Calculated properties

Task: estimate the DFT (PBEsol) result for cubic InTe in Fm-3m, no. 225.
Answer: lattice parameter a 6.149 Å
In the lab, it shows a = 6.177 Å (298 K).

Q: What does DFT (PBEsol) give for the point defect V_Hf^0 in monoclinic HfO4Zr in P2_1/m, no. 11 (calculated in a cell of 24 atoms)?
A: The calculated maximum gap around the Fermi energy is 3.236 eV and the calculated E_gap (HOMO-LUMO) is 0.092 eV.

Q: What does DFT (PBEsol) give for the point defect P_B (10-fold site) in monoclinic B3Fe2Ni2 in C2/c, no. 15 (8.33% P-doped)?
A: The lattice parameter a is 6.428 Å, the cell parameter along the b axis is 4.810 Å, the lattice parameter c is 7.848 Å, the avg. dopant–NN distance (10 neighbors) is 2.241 Å and the relative change in mean atomic volume is 2.428 %.

Task: estimate the rev-vdW-DF2 result for the point defect V_Ge^0 in rhombohedral GeS2Sb2Te2 in R3m, no. 160 (calculated in a cell of 28 atoms).
Answer: average outward relaxation of the first-neighbor shell around the defect -0.085 Å and greatest distance moved by any host atom 0.200 Å